Computed values

[GGA-PBEsol] orthorhombic O13Pb4Sb2Sn2 [#44]: ΔH_f = -1.55 eV per atom
[PBE+D4] MgS [P63mc], neutral Mg interstitial, 64-atom cell: computed largest energy gap near the Fermi level = 2.466 eV, computed energy separation between the highest filled and lowest empty states = 0.221 eV
[GGA-PBEsol] LaBC [I4mm]: near-Fermi-level density of states (DOS, window half-width ≈ 0.4 eV) = 0.474 states/eV per atom
[PW91] (001) silicon surface, slab thickness 16.3 Å, H-passivated: computed E_gap = 0.92 eV; vs measured: bulk Si (diamond structure, Fd-3m): band gap = 1.12 eV
[HSE06] Hf3S4Se2, nanosheet (remark: doubtful: it includes the strain energy of another functional's geometry): ΔE_mix vs. isostructural 2D HfSe2 and 2D HfS2 = -1.021 meV per atom
[GGA-PBE] germanium: Hill shear modulus = 43.29 GPa, E_VRH = 104.3 GPa, elastic stiffness constant C11 = 102.8 GPa, elastic stiffness constant C12 = 36.75 GPa, elastic stiffness constant C44 = 51.88 GPa, Poisson's ratio (Hill) = 0.204; vs measured: shear modulus = 55.3 GPa, Young's modulus = 130 GPa, C11 = 129 GPa (cubic, single crystal, 298 K), C12 = 48.3 GPa (single crystal, 300 K), C44 = 66.66 GPa (single crystal, 298 K), Poisson's ratio = 0.28
[vdW-DF-C09] cubic As3In4N [#221] (remark: doubtful: it includes the strain energy of another functional's geometry): energy of mixing ΔE_mix (reference states: InN and InAs, both in space group Fm-3m) = 269.3 meV per atom
[r²SCAN] 4H-zinc sulfide, P_S (site 1 of 2), dopant: P, 25%: computed largest energy gap near the Fermi level = 1.637 eV, computed energy separation between the highest filled and lowest empty states = 0.000 eV; vs measured: undoped ZnS (4H, P63mc): band gap = 3.85 eV